First-principles data

Q: What does PBEsol give for zinc oxide (space group P3m1, trigonal)?
A: The atomic volume is 11.8 Å^3/atom.
As measured, ZnO (P63mc) has a volume of 11.90 Å³/atom (293 K, diffraction).

Q: What does SevenNet-l3i5 (machine-learned potential) give for ordered CdSnS1.5Se0.5 (space group Cm, monoclinic)?
A: The atomic volume is 23.6 Å^3/atom.

Task: estimate the HSE06 result for AgAuSn (space group F-43m).
Answer: atomic volume 22.5 Å^3/atom

Task: estimate the PET-OMAD-S (machine-learned potential) result for HfZrPb4 (space group P-1).
Answer: atomic volume 24.7 Å^3/atom

Task: estimate the LDA result for Ta4ZnC2S (space group P-6m2, hexagonal).
Answer: atomic volume 13.3 Å^3/atom

Task: estimate the BEEF-vdW result for CsCuTe (space group P63/mmc, hexagonal).
Answer: atomic volume 35.8 Å^3/atom

Q: What does PBEsol give for ordered Mo0.5W0.5Co3 (space group Cmmm, orthorhombic)?
A: The atomic volume is 11.3 Å^3/atom.

Task: estimate the PBEsol result for HfMoSi2C4 (space group P3m1, trigonal).
Answer: atomic volume 12.2 Å^3/atom

Task: estimate the MACE-MPA-0+D3(BJ) (machine-learned potential) result for P2Se3 (space group P-3m1).
Answer: atomic volume 21.0 Å^3/atom

Q: What does r2SCAN give for In3NSb2 (space group I-4m2)?
A: The atomic volume is 27.3 Å^3/atom.

Q: What does rev-vdW-DF2 give for ordered In0.6Ga0.2Al0.2P (space group Cm, monoclinic)?
A: The atomic volume is 24.0 Å^3/atom.

Task: estimate the PBEsol+U result for BeCdZn2Se4 (space group R3m, rhombohedral).
Answer: atomic volume 22.0 Å^3/atom

Task: estimate the PBEsol result for Hf2CS MAX phase.
Answer: atomic volume 14.5 Å^3/atom

Task: estimate the optB88-vdW result for V2Mn (space group I4/mmm, tetragonal) (-1% biaxial strain in the (110) plane).
Answer: atomic volume 12.1 Å^3/atom

Q: What does MACE-MPA-0 (machine-learned potential) give for SrPtCuZn (space group R3m, rhombohedral)?
A: The atomic volume is 22.2 Å^3/atom.

Task: estimate the HSE06 result for Ga4In2N2Sb3As (space group P1, triclinic).
Answer: atomic volume 22.5 Å^3/atom

Task: estimate the rigid-ion Morse (force field) result for layered perovskite strontium orthotitanate.
Answer: atomic volume 13.8 Å^3/atom
Experimentally, it has a volume of 13.58 Å³/atom (diffraction).

Q: What does HSE06 give for Y2GaSi2 (space group P4/mbm, tetragonal)?
A: The atomic volume is 20.4 Å^3/atom.

Q: What does EAM (force field) give for Mg3ZrTi2Pd6 (space group Immm, orthorhombic)?
A: The atomic volume is 17.6 Å^3/atom.

Task: estimate the PET-MAD-S 1.6 (machine-learned potential) result for Al2WO6 (space group P-31m, trigonal) (at 7.5 GPa).
Answer: atomic volume 9.1 Å^3/atom

Q: What does HSE06+D3 give for bromine (space group I4/m, tetragonal)?
A: The atomic volume is 40.7 Å^3/atom.
Experiment gives Br (Cmce) a volume of 31.89 Å³/atom (5 K, diffraction).

Task: estimate the PET-OMat-S (machine-learned potential) result for Ti2InC (space group P63/mmc) (-1.5% uniaxial strain along [0001]).
Answer: atomic volume 15.0 Å^3/atom

Q: What does r2SCAN give for RbBaSrO6Cl (space group R3m, rhombohedral)?
A: The atomic volume is 16.1 Å^3/atom.

Task: estimate the mBEEF result for LuCuO2 (space group P63/mmc, hexagonal).
Answer: atomic volume 14.7 Å^3/atom

Q: What does r2SCAN give for Rb3WO3F3 (space group R3, rhombohedral)?
A: The atomic volume is 19.0 Å^3/atom.

Task: estimate the r2SCAN result for BaGeP (space group P-6m2, hexagonal).
Answer: atomic volume 27.1 Å^3/atom

Q: What does PBEsol give for NiAu2In (space group P4/mmm, tetragonal)?
A: The atomic volume is 16.1 Å^3/atom.

Q: What does PBEsol give for WRuAl2 (space group P4/mmm)?
A: The atomic volume is 14.4 Å^3/atom.

Task: estimate the B1WC result for AgAuAl2S4 (space group I-4).
Answer: atomic volume 20.4 Å^3/atom

Task: estimate the optB88-vdW result for PdAuNiSn2 (space group P3m1).
Answer: atomic volume 19.4 Å^3/atom

Task: estimate the r²SCAN+D4 result for InNH2 (space group R3m).
Answer: atomic volume 13.1 Å^3/atom

Task: estimate the PBEsol result for ZrSe (space group P4/nmm).
Answer: atomic volume 19.6 Å^3/atom